Computed values

Calculations on naquite (FeSi) with DFT (PBEsol) yield a volume of 10.8 Å³/atom.
Calculations on Ca$_{2}$CoAu$_{3}$ (C2/m) with DFT (PBEsol) yield a volume of 19.0 Å³/atom.
With r2SCAN meta-GGA, we obtain for ordered Ta$_{0.5}$Nb$_{0.5}$Co$_{2}$ (P6$_{3}$mc) a volume of 13.0 Å³/atom.
With PET-OMat-S (machine-learned potential), we obtain for TaW$_{2}$Rh (Fm$\bar{3}$m) a volume of 16.2 Å³/atom.
With r2SCAN meta-GGA, we obtain for Hf$_{3}$GeC$_{2}$ (P6$_{3}$/mmc) a volume of 14.7 Å³/atom.
Calculations on Ni$_{9}$GeSb$_{2}$ (P4/mmm) with r2SCAN meta-GGA yield a volume of 12.1 Å³/atom.
Calculations on ordered PbGe$_{0.25}$Si$_{1.75}$ (P3m1) with PET-OMat-S (machine-learned potential) yield a volume of 26.5 Å³/atom.
Calculations on W3N (P6322) (at 12 GPa) with r2SCAN meta-GGA yield a volume of 12.9 Å³/atom.
Calculations on Nb$_{4}$W$_{2}$Mo$_{3}$ (P$\bar{3}$m1) (biaxial ε$_{∥}$ = -1%, (0001) plane) with PET-OMat-S (machine-learned potential) yield a volume of 16.8 Å³/atom.
Calculations on ordered Mg$_{0.6}$Cd$_{0.2}$Hg$_{0.2}$Se$_{0.2}$Te$_{0.8}$ (Cm) with DFT (PBEsol) yield a volume of 32.3 Å³/atom.
Calculations on AgCuCdSiSe$_{4}$ (I$\bar{4}$) with optB88-vdW yield a volume of 25.1 Å³/atom.
Calculations on AlWTiHf$_{2}$N$_{5}$ (Imm2) with DFT (PBEsol) yield a volume of 10.1 Å³/atom.
Calculations on ordered SnHg$_{0.5}$Zn$_{0.5}$S$_{2}$ (Cm) with DFT (PBEsol) yield a volume of 23.7 Å³/atom.
Calculations on Ag$_{5}$PdAl (P1) with MACE-MPA-0 (machine-learned potential) yield a volume of 17.1 Å³/atom.
With r2SCAN meta-GGA, we obtain for Mn3Al2B2 (Cmmm) (no spin) a volume of 9.8 Å³/atom.
Calculations on CaPb$_{3}$ (Pm$\bar{3}$m) with DFT-LDA yield a volume of 27.5 Å³/atom. When CaPb3 (Pm-3m) is measured, the volume is 29.25 Å³/atom (diffraction).
Calculations on Ni$_{7}$Pd$_{2}$ (P$\bar{3}$1m) with DFT (PBEsol) yield a volume of 11.5 Å³/atom.
Calculations on BaMg$_{5}$Ni$_{2}$ (Immm) with r2SCAN meta-GGA yield a volume of 22.5 Å³/atom.
With r2SCAN meta-GGA, we obtain for SrHfP$_{2}$O$_{8}$ (P$\bar{3}$m1) a volume of 13.8 Å³/atom.
Calculations on Hf$_{3}$Zr$_{3}$GaBi$_{2}$ (P$\bar{6}$2m) (biaxial ε$_{∥}$ = +1.5%, (11$\bar{2}$0) plane) with DFT (PBEsol) yield a volume of 22.1 Å³/atom.
Calculations on ordered Sn$_{0.5}$Ge$_{0.5}$S$_{0.5}$Se$_{0.5}$ (Pmmn) with AM05+SOC yield a volume of 22.5 Å³/atom.
With MACE-MPA-0 (machine-learned potential), we obtain for PdTe$_{5}$ (Cmmm) a volume of 30.6 Å³/atom.
Calculations on TiMoCo$_{3}$Pt$_{3}$ (P$\bar{4}$m2) (biaxial ε$_{∥}$ = -1.5%, (001) plane) with PET-OMat-S (machine-learned potential) yield a volume of 13.6 Å³/atom.
With rVV10, we obtain for C7H3ClN2O2 (P-1) a volume of 12.1 Å³/atom. In the lab, it shows a volume of 12.91 Å³/atom (294 K, diffraction).